Formula; Symmetry; Case; Theory; Remark; Result; observed
orthorhombic Sn3HfO8; Cmmm, no. 65; (001) biaxial strain, ε∥ = -1.5%, ε⊥ = 0; DFT (PBE); -; "total energy per atom referenced to zero strain 7.575 meV atom⁻¹; average in-plane stress (tensile positive) -6.190 GPa"; -
hexagonal AlInTe3; P6_3/mmc, no. 194; -; DFT (PBE); doubtful; DOS within ~0.2 eV of EF 0.120 states/eV per atom; -
hexagonal MoFe2; P6_3/mmc, no. 194; -; DFT (PBEsol); doubtful; volume per atom 11.7 A^3/atom; -
cubic AuLi2Sb; F-43m, no. 216; -; r2SCAN meta-GGA; -; computed Eg 0.00 eV; -
monoclinic Ge11Si; Cm, no. 8; (010) biaxial strain, ε∥ = +1%, ε⊥ = 0; DFT (PBEsol); -; "mean distance to the closest neighbouring atom 2.459 Å; min. Si–1NN distance 2.433 Å; longest Si–neighbour distance in the first coordination sphere 2.439 Å"; -
cubic GeTe; Fm-3m; -; DFT (PBEsol); -; "Voigt–Reuss–Hill shear modulus 45.92 GPa; polycrystalline Young's modulus (Hill) 108.3 GPa; stiffness matrix element C11 174.8 GPa; stiffness matrix element C12 -2.86 GPa; stiffness matrix element C44 28.55 GPa"; GeTe (R3m): shear modulus 23.4 GPa (ultrasonic pulse-echo time of flight), Young's modulus 50.9 GPa (resonant ultrasound spectroscopy at room temperature)
KLiNb2O6; R3; -; DFT (PBE); -; "density 4.169 g/cm³; mean distance to the closest neighbouring atom 1.984 Å; a-axis length 5.642 Å; c-axis length 14.21 Å; mean K-site bond distance (CN = 6) 2.769 Å"; -
cubic MnTiSr2O6; Fm-3m, no. 225; -; DFT (PBEsol); not the ground state; largest atomic spin magnetic moment 2.311 μB; -
tetragonal TiSrO3; -; -; DFT-LDA; -; computed Eg 1.94 eV; band gap 3.26 eV (perovskite, single crystal, 3 K, optical absorption)
orthorhombic NiRu3Si3; Pnma, no. 62; -; DFT (PBE); -; largest atomic spin magnetic moment 0.000 μB; -
hexagonal B2NAs; P-6m2, no. 187; fixed B2NP cell; HSE06 hybrid DFT; doubtful: the step to a band edge, which was taken from another method's bands, may not hold here; computed minimum vertical band gap 0.505 eV; -
δ-MoN; P6_3mc, no. 186; (0001) biaxial strain, ε = +0.8%; PET-OMat-S (machine-learned potential); -; "total energy per atom referenced to zero strain 2.055 meV atom⁻¹; average in-plane stress (tensile positive) 4.082 GPa"; -
trigonal Hf2S3Se; P3m1, no. 156; -; PBE+D3(BJ); doubtful; c-axis length 11.85 Å; -
tetragonal TaLuO4; P-4m2, no. 115; -; DFT (PBEsol); -; computed minimum vertical band gap 2.697 eV; -
tetragonal MoTaC2; P4/mmm, no. 123; -; SevenNet-0 (machine-learned potential); -; bulk elastic modulus 300 GPa; -
rhombohedral GaB4N5; R3m, no. 160; (10-10) biaxial strain, ε = -1%; r2SCAN meta-GGA; -; "reciprocal of the direction-averaged inverse hole effective mass 0.900 m₀; total energy per atom referenced to zero strain 3.894 meV atom⁻¹; average in-plane stress (tensile positive) -8.598 GPa"; -